DFT results

As measured, TiAl2 (Cmmm) has a volume of 16.09 Å³/atom (diffraction). Calculations on HfGa2-type TiAl2 with PET-MAD-S 1.6 (machine-learned potential) yield a volume of 15.7 Å³ per atom.
Calculations on Cu2 O3 Sr1 (Cmmm, no. 65) with CHGNet 0.3.0 (machine-learned potential) yield a volume of 13.5 Å³ per atom.
Calculations on GeSSe (P3m1) with PBE+D3(BJ) yield a volume of 20.7 Å³ per atom.
Calculations on In1 O3 Sc1 (C2/m, no. 12) with PET-OMAD-S (machine-learned potential) yield a volume of 12.6 Å³ per atom.
Calculations on Cu2BrCl (P-4m2) with LDA yield a volume of 19.6 Å³ per atom.
Calculations on Al2 Mn1 Mo3 (P4mm, no. 99) with MACE-MPA-0 (machine-learned potential) yield a volume of 14.6 Å³ per atom.
With PBE, we obtain for LiMgCo12P8 (P-6m2) a volume of 11.3 Å³ per atom.
Calculations on Ba1 Mg2 Tl1 (Fm-3m, no. 225) with PBEsol yield a volume of 27.8 Å³ per atom.
Calculations on Ag2 Cu2 O1 S1 (Cmm2, no. 35) with PBE yield a volume of 19.1 Å³ per atom.
With PBEsol, we obtain for Ni1 Ru1 Si4 (P4/mmm, no. 123) a volume of 13.9 Å³ per atom.
With PBEsol, we obtain for CsKF2 (P4/mmm) a volume of 23.0 Å³ per atom.
Experimentally, GaN (P63mc) has a volume of 11.52 Å³/atom (diffraction). With PET-OMat-S (machine-learned potential), we obtain for zinc-blende gallium(III) nitride (F-43m, no. 216) a volume of 11.8 Å³ per atom.
Calculations on Ta2VB6 (R-3m) with PET-MAD-S 1.6 (machine-learned potential) yield a volume of 8.7 Å³ per atom.
Experimentally, ScAuSn (F-43m) has a volume of 22.04 Å³/atom (diffraction). With PBEsol, we obtain for MgAgAs-type ScAuSn a volume of 22.0 Å³ per atom.
Experimentally, SiO2 (C2221) has a volume of 15.08 Å³/atom (diffraction). With LDA, we obtain for orthorhombic tridymite (silicon dioxide) (C2221, no. 20) a volume of 12.9 Å³ per atom.
Calculations on Ge1 Ni1 Ti1 V1 (Pmn21, no. 31) with PET-OMat-S (machine-learned potential) yield a volume of 13.9 Å³ per atom.
In experiments on InSb (F-43m), the volume is 33.85 Å³/atom (diffraction). With PET-MAD-S 1.6+D3(BJ) (machine-learned potential), we obtain for zinc-blende indium(III) antimonide (F-43m, no. 216) a volume of 34.4 Å³ per atom.
With PBE+D3(BJ), we obtain for ordered P2Se2.5S0.5 (Cm, no. 8) a volume of 20.6 Å³ per atom.
With PBE+D3(BJ), we obtain for ordered H2Mg0.5Cd0.5O2 (C2/m, no. 12) a volume of 9.0 Å³ per atom.
In experiments on AgCuS (Pmc21), the volume is 17.63 Å³/atom (120 K, diffraction). Calculations on silver copper sulfide (Pnma, no. 62) with PBEsol yield a volume of 16.9 Å³ per atom.
Calculations on Ti2PBr (P-6m2) with SevenNet-l3i5 (machine-learned potential) (remark: doubtful: it relaxed to a cell whose proportions differ from the given one's by over 8%) yield a volume of 16.4 Å³ per atom.
Calculations on Co9Cu (Amm2) with EAM (force field) yield a volume of 11.2 Å³ per atom.
With PBEsol, we obtain for Cs2 I6 Pb1 Sn1 (P4/mmm, no. 123) a volume of 47.9 Å³ per atom.
With MACE-MPA-0 (machine-learned potential), we obtain for Ni2GeO4 (Fd-3m) a volume of 10.4 Å³ per atom.
Measurements on CoCl2 (R-3m) find a volume of 21.09 Å³/atom (diffraction). With r2SCAN+rVV10, we obtain for CdCl2-type cobalt dichloride a volume of 20.4 Å³ per atom.
With PBEsol, we obtain for Al1 Ga2 N3 (Imm2, no. 44) a volume of 11.1 Å³ per atom.
Calculations on ordered In0.5Ga0.5P (R-3m, no. 166) with r2SCAN yield a volume of 18.7 Å³ per atom.
With r2SCAN, we obtain for Nb1 O4 Ti1 (Cm, no. 8) a volume of 12.7 Å³ per atom.
Calculations on ordered Hf0.5Zr0.5O2 (P21/m, no. 11) with PBEsol yield a volume of 11.0 Å³ per atom.
Calculations on La1 Nb1 O6 Pb2 (Pmm2, no. 25) with PBEsol yield a volume of 17.2 Å³ per atom.
Calculations on MgZn (Pmma) with RPBE yield a volume of 18.7 Å³ per atom.
With PET-OMat-S (machine-learned potential), we obtain for In1 S3 Sc1 (Cm, no. 8) a volume of 22.6 Å³ per atom.